Calculated properties

We ran AM05 on Cd6S5Se [P3m1] and found that its electron effective mass is 0.10 m_e.
We ran DFT (PBEsol) on CsKSnF6 [P3m1] (remark: without LO-TO splitting) and found that its highest zone-center phonon is 543 cm-1.
When zinc-blende GaP is calculated with DFT (PBE), the shear modulus (Hill average) is 51.20 GPa, the Young's modulus (Hill average) is 125.6 GPa, the energy relative to the wurtzite structure is -9.40 meV/atom, the Poisson's ratio (Hill average) is 0.227 and the Vickers hardness (empirical estimate) is 7.732 GPa. Experimentally, GaP (F-43m) has a shear modulus of 55.3 GPa (isotropic average of measured elastic constants), a Young's modulus of 140 GPa, a Poisson's ratio of 0.31 (single crystal) and a Knoop hardness of 945 kgf/mm² (zincblende).
We ran DFT (PBEsol) on Ag2Ni3Sn2 [Cm] and found that its shortest distance from Ag to its first shell of neighbours is 2.582 Å and its longest distance from Ag to its first shell of neighbours is 3.147 Å.
When spinel ZnRh2O4 (under biaxial strain of -1% in the (001) plane) is calculated with DFT (PBE), the volume is 11 Å³/atom. As measured, unstrained ZnRh2O4 (Fd-3m) has a volume of 11.12 Å³/atom (diffraction).
When Ca3BN2Br3 [R32] (under biaxial strain of +3% in the (0001) plane) is calculated with r2SCAN meta-GGA, the volume is 26 Å³/atom.
We ran MACE-MPA-0 (machine-learned potential) on HfZr2NbO8 [Pmm2] and found that its lowest optical phonon at the zone centre (negative if imaginary) is -53.45 cm⁻¹.
When SnGe2SiO8 [P2/m] (-1% biaxial strain in the (001) plane) is calculated with HSE06@PBE, the computed smallest direct gap is 3.746 eV.
We ran LDA (VWN) on cubic Li3Bi [Fm-3m] (uniaxial strain ε = -0.75% along [111]) and found that its electron effective mass is 0.36 m_e.
We ran HSE06@PBE on PtH4 [I41md] (+2% biaxial strain parallel to (001), zero out-of-plane strain) and found that its computed band gap is 3.1 eV.
We ran DFT (PBE) on full-Heusler Co2MnGa and found that its density of states within about 0.2 eV of the Fermi level is 0.588 states/eV per atom, its mean Fermi velocity is 1.923 10⁵ m/s, its spin polarisation near the Fermi level is 67.91 % and its largest spin moment on one atom is 2.743 μB. When it is measured, the ordered moment is 3 μB (L21, for Mn).
We ran HSE06 hybrid DFT on Ba2ScTaO6 [P4/mmm] (uniaxial strain ε = +1.5% along [100]) and found that its computed band gap is 2.4 eV. When unstrained Ba2ScTaO6 (Fm-3m) is measured, the band gap is 4.66 eV (powder, diffuse reflectance).
When NaGeI3 [P21/m] is calculated with HSE06@PBE, the computed smallest direct gap is 3.215 eV.
When Ni3Al [Fm-3m] is calculated with EAM (force field), the volume is 12 Å³/atom.
When FeI3O9 [P63] is calculated with PBEsol+U (remark: not the ground state), the largest spin moment on one atom is 4.252 μB. Experiment gives it an ordered moment of 4.08 μB (for Fe, 1.6 K, neutron powder diffraction).
We ran DFT (PBEsol) on Hf2N2S [P63/mmc] (-4.5% biaxial strain parallel to (0001), zero out-of-plane strain) (remark: without LO-TO splitting) and found that its highest zone-center phonon is 733 cm-1.
We ran mBJ on In2GaAlO6 [P-6m2] and found that its computed smallest direct gap is 4.208 eV.
When PtIr2NiSi4 [Pm] is calculated with PET-OMat-S (machine-learned potential), the formation energy is -0.7 eV/atom.
When CuTe [P63/mmc] is calculated with DFT-LDA, the volume is 20 Å³/atom. Experimentally, CuTe (Pmmn) has a volume of 21.37 Å³/atom (diffraction).
When Mg3SSe2 [P-6m2] is calculated with r²SCAN+D4, the hole mass (harmonic mean over directions) is 0.607 m_e.
We ran DFT (PBE) on Ga2AlPAs2 [I-4m2] (+3% biaxial strain in the (001) plane, other dimensions held) and found that its lowest optical phonon at the zone centre (negative if imaginary) is 83.65 cm⁻¹.
We ran DFT (PBEsol) on tetragonal PbTiO3 and found that its volume is 13 Å³/atom. Experimentally, it has a volume of 12.63 Å³/atom (diffraction).
When Mo8N5 [P-4m2] is calculated with r2SCAN meta-GGA, the formation energy is -0.3 eV/atom.
We ran DFT (PBE) on LiTaO3 [Cmcm] and found that its formation energy is -2.6 eV/atom. Experimentally, LiTaO3 (rhombohedral, R3c) has a formation enthalpy of -1416 kJ/mol, or -2.935 eV/atom (powder, 298 K, oxide melt solution calorimetry with thermochemical cycle).